At the PBEsol level, anatase HfO2 shows an electron effective mass m* of 0.59 mₑ.

According to PBE, NiTiSi2 [P4/mmm] (-3% biaxial strain in the (001) plane) has a density of states within about 0.2 eV of the Fermi energy of 0.520 states/eV per atom, a strain energy per atom of 20.81 meV/atom and a direction-averaged in-plane stress σ_ip (positive for tension) of -9.281 GPa.

At the PET-OMat-S (machine-learned potential) level, Al5Co3 [Pm] shows a ΔE_f of -0.32 eV atom⁻¹.

According to vdW-DF-cx, Zn2NCl [P3m1] (remark: without LO-TO splitting) has an ω_max(Γ) of 592 cm^-1.

At the GFN1-xTB (tight binding) level, SiGe [P3m1] (+0.8% biaxial strain in the (0001) plane) shows a volume of 23.4 Å3/atom.

According to PBEsol, Ni3Cs2P2I2 [Fmm2] (+0.5% biaxial strain in the (100) plane) has a unit-cell edge length a of 6.280 angstrom, a b-axis length of 15.01 angstrom, a cell parameter along the c axis of 10.93 angstrom, a density of 4.884 g/cc, an average nearest-neighbour interatomic distance of 2.593 angstrom and a d_min(Cs–first shell) of 3.622 angstrom.

At the r²SCAN level, GeSi3O8 [Immm] (+3% biaxial strain in the (010) plane, other dimensions held) shows a minimum optical phonon frequency ω_min at the Γ point (imaginary modes negative) of 183.7 cm^-1.

At the PBEsol level, Hf3Ge3N8 [Imm2] shows a calculated E_g (direct) of 1.032 eV.

At the vdW-DF-C09 level, GaBP2 [P3m1] (+2% uniaxial strain along [0001]) shows a minimum optical phonon frequency ω_min at the Γ point (imaginary modes negative) of 117.2 cm^-1.

According to LDA, GeSb4S4 [P-3m1] has a volume of 23.3 Å3/atom.

At the PBEsol level, Rh3Te8 [R-3] shows a calculated energy band gap of 0.00 eV.

At the PET-OMat-S (machine-learned potential) level, Ru2Ni [Immm] shows a ΔE_f of 0.08 eV atom⁻¹.

At the PET-OMAD-S (machine-learned potential) level, willemite-II Si3N4 shows a volume of 9.6 Å3/atom. As measured, Si3N4 (P63/m) has a volume of 10.40 Å³/atom (295 K, diffraction).

At the HSE06 level, 33R-SiC (+1.6% uniaxial strain along [0001], other dimensions held) shows a calculated energy band gap of 2.82 eV. Experimentally, unstrained SiC (33R, R3m) has a band gap of 3.0 eV (4.2 K).

At the PET-MAD-S 1.6 (machine-learned potential) level, NiTiSi4 [Amm2] (at 4 GPa) shows a volume of 12.6 Å3/atom.

According to PBEsol, Pd4Ni2Ge3 [Amm2] (remark: doubtful) has a b-axis length of 11.88 angstrom.